Crystal	Symmetry	Case	Theory	Remark	Result	measured
Hf12Te3S	P1	-	PBEsol	-	density of states within about 0.4 eV of the Fermi level 0.692 states/eV per atom	-
Ba2LaRuO6	R-3	-0.8% [1-100] uniaxial strain	r²SCAN	-	magnetic moment 0.30 μB/atom	-
TiNbCo5Ni	Pmm2	-	r²SCAN	doubtful	volume 11.7 Å³/atom	-
TaNb3Mo3Al	R3	-	MS-PBEl	-	density of states within about 0.2 eV of the Fermi level 0.605 states/eV per atom	-
Zr3ReAl3Si2	P-62m	+1% [0001] uniaxial strain	vdW-DF3-opt2	-	density of states within about 0.2 eV of the Fermi level 0.560 states/eV per atom	-
Mo	Im-3m	-0.75% biaxial strain in the (111) plane	PBEsol	-	volume 15.2 Å³/atom	unstrained Mo (Im-3m): volume = 15.58 Å³/atom (diffraction)
Mg2FeO4	Cmmm	120° spin spiral	HSE06	-	largest spin moment on one atom 2.069 μB	-
C4Br4S3	P-1	-1.5% biaxial strain in the (010) plane	HSE06+D3	-	calculated smallest direct gap 2.736 eV	-